We ran r2SCAN+rVV10 on GaSiSe3 in P-31m and found that its V/N is 23.1 Å3/atom.
We ran DFT (r2SCAN) on CoIr7 in Fm-3m and found that its V/N is 13.9 Å3/atom.
When Ba2InSbSe5 (Cmc21) is measured, the volume is 29.56 Å³/atom (153 K, diffraction). When Ba2InSbSe5 in Cmc21 is calculated with r2SCAN+rVV10, the V/N is 29.9 Å3/atom.
We ran r2SCANh on Sr7MgNb16O32 in Cm and found that its V/N is 13.1 Å3/atom.
We ran r2SCAN+U on La2MgMnO6 in R-3 and found that its V/N is 11.7 Å3/atom.
When Gd2Mo4O15 (P-1) is measured, the volume is 15.09 Å³/atom (296 K, diffraction). We ran r2SCAN+U on Gd2Mo4O15 in P2_1/c and found that its V/N is 16.3 Å3/atom.
When TlCu23Ta8Se32 in P-42m is calculated with r2SCANh, the V/N is 23.8 Å3/atom.
When Th2AuGa3 in P-6m2 is calculated with DFT (r2SCAN), the V/N is 22.8 Å3/atom.
When Pt7Cd in Fm-3m is calculated with DFT (r2SCAN), the V/N is 15.6 Å3/atom.
When GaGe2Sb in R3m is calculated with r2SCAN+rVV10, the V/N is 25.6 Å3/atom.
We ran DFT (r2SCAN) on Ga11Si36BC36N12 in Cm and found that its V/N is 10.4 Å3/atom.
When NiAuSb4 in P2_1/c is calculated with DFT (r2SCAN), the V/N is 22.8 Å3/atom.
We ran hybrid DFT (HSE06) on AgGaAl4S8 in P-42m and found that its V/N is 21.9 Å3/atom.
We ran r2SCAN+U on Cu16In7RhO32 in C2 and found that its V/N is 10.3 Å3/atom.
When Zr3Tc2Ag in P4/mmm is calculated with r2SCAN+rVV10, the V/N is 18.4 Å3/atom.
When La2NiSb in Pnma is calculated with r2SCAN+rVV10, the V/N is 27.6 Å3/atom.